Calculations on Ag3Sb [Pmm2] (+0.5% biaxial strain in the (001) plane) with DFT (r2SCAN) yield an a-axis length of 3.252 Å, a b lattice parameter of 4.730 Å, a c-axis lattice parameter of 5.143 Å, a density of 9.348 g/cm3, a nearest-neighbor distance averaged over all atoms of 2.922 Å and a shortest Sb–neighbor distance in the first coordination shell of 2.957 Å. Experimentally, Ag3Sb (Pmm2) has a = 3.008, b = 4.828, c = 5.214 Å (on the paper's own axes). Experimentally, unstrained Ag3Sb (dyscrasite, Pmm2) has a density of 9.72 g/cm³ (calculated from X-ray cell).
Calculations on trigonal Sn2VS6 [P-3m1, #164] (-2% biaxial strain in the (0001) plane) with PBE+D3(BJ) yield an a-axis length of 3.479 Å, a c-axis lattice parameter of 17.30 Å, a density of 4.402 g/cm3, a nearest-neighbor distance averaged over all atoms of 2.492 Å, a shortest S–neighbor distance in the first coordination shell of 2.409 Å and a distance from S to its farthest first-shell neighbor of 2.534 Å.
With DFT-PBEsol, we obtain for rhombohedral GaAg2Ba [R-3m, #166] an a-axis length of 4.571 Å, a c-axis lattice parameter of 17.07 Å, a density of 6.818 g/cm3 and a nearest-neighbor distance averaged over all atoms of 2.847 Å.
With DFT-PBE, we obtain for NaBiTeSe [P3m1] (P3m1 order with 33% unlike pairs) an a-axis length of 5.173 Å, a c-axis lattice parameter of 13.40 Å, a density of 4.691 g/cm3 and a nearest-neighbor distance averaged over all atoms of 2.871 Å.